[PBEsol] L11 PtCu (R-3m), at 6 GPa: ρλ figure of merit for basal-plane transport = 6.436 10⁻¹⁶ Ω m², ρλ product along [001] = 14.21 10⁻¹⁶ Ω m²
[PET-OMAD-S (machine-learned potential)] HfW3C2 (P63/mmc): lowest zone-centre optic mode frequency (negative when imaginary) = 18.33 cm-1
[TPSS] ordered Hf0.5Ti0.5N (P-6m2) (remark: doubtful): ⟨v_F⟩ = 4.099 10⁵ m/s
[revPBE] titanium palladium silicide (TiPdSi) (F222): D(E) averaged from about 0.2 eV below to about 0.2 eV above E_F = 0.851 states/eV per atom
[WC] CaMgTe2 (P3m1), +3.6% biaxial strain in the (0001) plane: computed lowest direct bandgap = 1.827 eV
[PBE] InGaTe2 (I222): atomic volume = 31.2 Å³/atom
[PBE] Ta3W2Ru5 (P2/m), -1% biaxial strain in the (001) plane: length of lattice vector a = 6.898 angstrom, b lattice parameter = 2.971 angstrom, cell parameter along the c axis = 7.630 angstrom, ρ = 15.18 g cm⁻³, average nearest-neighbor distance = 2.639 angstrom, min. Ru–1NN distance = 2.625 angstrom
[optB88-vdW] RuB2 (Pmmn), +2% uniaxial strain along [001]: lowest zone-centre optic mode frequency (negative when imaginary) = 128.8 cm-1
[rev-vdW-DF2] GaBNSb (Pmm2): longest Sb–X distance (X = first-shell neighbor) = 2.685 angstrom
[r2SCAN] ordered W0.75Mo0.25O3 (Pmm2): computed E_gap = 0.68 eV
[PBEsol] silver copper selenide (AgCuSe) (Cmcm): computed E_gap = 0.00 eV
[PBE] LiAg2 (P-62m), -3.6% uniaxial strain along [1-100], other dimensions held: computed E_gap = 0.00 eV
[WC] platinum boride (Pt3B) (Pnma): D(E) averaged from about 0.4 eV below to about 0.4 eV above E_F = 0.506 states/eV per atom
[HSE06@PBE] tin oxide (SnO2) (C2/c): computed lowest direct bandgap = 2.256 eV; vs expt.: SnO2 (rutile, P42/mnm): band gap 3.5 eV
[PW91] zinc blende CdS: atomic volume = 25.8 Å³/atom; vs expt.: volume 24.81 Å³/atom (diffraction)
[PBEsol] wolframite-type ScTaO4 (P2/c), ε_biax = +0.8% in the (100) plane: atomic volume = 11.6 Å³/atom
[PBEsol] lanthanum titanium iron oxide (La2TiFeO6) (P4/mmm) (remark: doubtful): maximum atom-resolved spin moment = 1.659 μ_B
[MS2] Mg2GeTiO6 (Cc), on the lattice of Mg2GeSiO6: computed E_gap = 4.26 eV
[PBE] Ga8P7Sb (Cm), +4.5% uniaxial strain along [010] (remark: doubtful: the gap is so narrow that the bands may be inverted): electron effective mass = 0.16 m0
[LDA] ordered MnSe0.25Te0.75 (Pmm2), +5.4% shear deformation between [100] and [001]: computed lowest direct bandgap = 0.407 eV
[LDA] CuAl intermetallic (R-3m) (remark: doubtful): ⟨v_F⟩ = 8.822 10⁵ m/s
[PBE] vanadium tungsten oxide (VWO5) (Amm2): atomic volume = 12.8 Å³/atom
[PBEsol] InAlN2 (P3m1): lowest zone-centre optic mode frequency (negative when imaginary) = 142.7 cm-1
[LAK] iron rhodium germanide (FeRhGe) (P-62m), +4.5% shear deformation between [11-20] and [1-100]: net magnetic moment μ = 1.02 μ_B/atom
[PET-OMat-S (machine-learned potential)] NiAl intermetallic (R-3m): relative energy vs. the Amm2 polymorph = 69.07 meV per atom
[PBE] Au2In intermetallic (P63/mmc): E_form = -0.10 eV per atom
[PBE0] TaSbO5 (I4mm): computed lowest direct bandgap = 4.373 eV
[PBEsol] indium scandium oxide (InSc3O6) (Cm): Sc-site bond distance averaged over the first neighbor shell = 2.089 angstrom
[LDA] WS2 (P63/mmc), +2% biaxial strain in the (0001) plane: elastic strain energy = 12.86 meV per atom, ⟨σ_∥⟩ (tension positive) = 5.856 GPa
[LDA] Nb3Si4As2 (C222): D(E) averaged from about 0.2 eV below to about 0.2 eV above E_F = 0.337 states/eV per atom
[Tersoff (force field)] ordered Si0.5Ge0.5 (Cm): B_0 = 86 GPa
[r2SCAN] indium aluminum oxide (InAlO3) (Pm-3m), at 4 GPa: computed E_gap = 0.00 eV